First-principles data

- LaCuP in P6_3/mmc, on the lattice of LaPdP: PBEsol average nearest-neighbour interatomic distance 2.673 Å, ⟨d⟩ from the Cu site to its 3 NNs 2.440 Å
- Ca3Mg2Au2P4 in P-3m1, +3.6% shear strain between [0001] and [1-100]: PET-OMAD-S (machine-learned potential) ΔE vs. the undeformed cell 3.118 meV atom⁻¹, τ_shear 1.334 GPa
- Hg3Zn2S5 in I-4m2: PBEsol (remark: without LO-TO splitting) highest phonon wavenumber at q = 0 (without LO–TO splitting) 296 cm^-1
- zinc-blende SiGe in F-43m: GFN1-xTB (tight binding) (remark: without LO-TO splitting) highest phonon wavenumber at q = 0 (without LO–TO splitting) 332 cm^-1; vs experimental value: Si0.5Ge0.5 (diamond-type random alloy, Fd-3m): highest zone-centre phonon 490 cm⁻¹ (film, 300 K, Raman scattering)
- Pd3InSn2 in P6/mmm, P6/mmm order with 60% unlike pairs: HSE06 calculated energy gap 0.00 eV
- manganese disulfide in P6_3mc, spins parallel: rev-vdW-DF2 highest spin moment of any atom 2.725 Bohr magnetons, density of states within about 0.4 eV of the Fermi energy 0.469 states/eV per atom, electron spin polarization in an energy window around E_F -23.72 %; vs experimental value: MnS2 (pyrite, Pa-3): ordered moment 5 μB (for Mn)
- HfNbZn6 in P4/mmm: r²SCAN+rVV10 density of states within about 0.2 eV of the Fermi energy 0.456 states/eV per atom
- Mg2SnS2Te in P3m1: HSE06 calculated lowest direct band-gap energy E_dir 2.003 eV
- Ca6SO2F6 in P-31m: r²SCAN+D3(BJ) calculated lowest direct band-gap energy E_dir 5.041 eV
- V2AlC in R-3m: EV93 density of states within about 0.2 eV of the Fermi energy 0.877 states/eV per atom, average Fermi velocity 2.391 10⁵ m/s
- TiCoGa2 in Cmcm: r2SCAN compression modulus 151 GPa
- Na2SnI4 in Cmmm: SCAN+rVV10 (remark: doubtful) direction-averaged hole mass m_h (harmonic mean) 0.866 m0